Calculated properties

Task: estimate the r2SCAN+rVV10 result for AcCuTeO6 (P312, #149) (sheared by +2.4% between the [11-20] and [0001] axes).
Answer: net magnetization 0.22 μB per atom

Q: What does PBEsol give for TiCo2Ge (Fm-3m)?
A: The net magnetization is 0.50 μB per atom.
In experiments on TiCo2Ge (Fm-3m), the saturation moment per atom is 0.485 μB (L2_1).

Task: estimate the PBEsol result for dicesium hexachloroplutonate (Cs2PuCl6) (P-3m1, #164) ((11-20) in-plane biaxial strain of +2.4%).
Answer: net magnetization 0.44 μB per atom

Q: What does MN15-L give for γ′-TiCo3 (remark: doubtful)?
A: The net magnetization is 0.68 μB per atom.

Q: What does vdW-DF2 give for CuC4N2H4Cl2 (C2/m, #12)?
A: The net magnetization is 0.08 μB per atom.

Q: What does AM05 give for Mn2CoSn (F-43m, #216) ((111) in-plane biaxial strain of +1%) (remark: doubtful: the run may have ended in a false, metastable or unconverged electronic or spin state)?
A: The net magnetization is 1.98 μB per atom.
When unstrained Mn2CoSn (F-43m) is measured, the saturation moment per atom is 0.745 μB (polycrystal, 5 K, SQUID).

Q: What does r2SCAN give for CrMn2Ru (Fm-3m, #225) (lattice fixed to that of CrMn2Ni) (remark: doubtful: a control may not isolate what it is meant to, or may not be quite as described)?
A: The net magnetization is 2.46 μB per atom.

Q: What does r2SCAN give for Cs3CuF6 (P-1) (at 4 GPa)?
A: The net magnetization is 0.20 μB per atom.